{"formula": "KRuO3", "sg": "P63/mmc", "xc": "r²SCAN", "computed band gap [eV]": 0.85}
{"formula": "rock-salt LiCl", "sg": "Fm-3m", "xc": "r2SCAN0", "formation energy [eV/atom]": -2.11, "lab value": "formation enthalpy = -408.3 kJ/mol (at 298 K)"}
{"formula": "Rb3SbBrCl5", "sg": "P1", "xc": "DD-RSH-CAM with spin-orbit coupling", "computed band gap [eV]": 5.45}
{"formula": "monoclinic Al3 Er2 Si2", "sg": "No. 12", "xc": "r²SCAN", "formation energy [eV/atom]": -0.58}
{"formula": "monoclinic Br1 Cl5 Cr2", "sg": "No. 8", "xc": "r2SCAN+rVV10", "computed least direct gap [eV]": 2.26}
{"formula": "tetragonal Ca1 Mg2 Si2 Sr1", "sg": "No. 99", "xc": "HSE", "computed least direct gap [eV]": 0.32}
{"formula": "LaTiTaO6", "sg": "P312", "xc": "HSE", "formation energy [eV/atom]": -3.32}
{"formula": "TiMnPt", "sg": "P4/nmm", "xc": "r²SCAN", "energy above competing phases [meV/atom]": 35, "states at Fermi level [per eV per atom]": 0.53}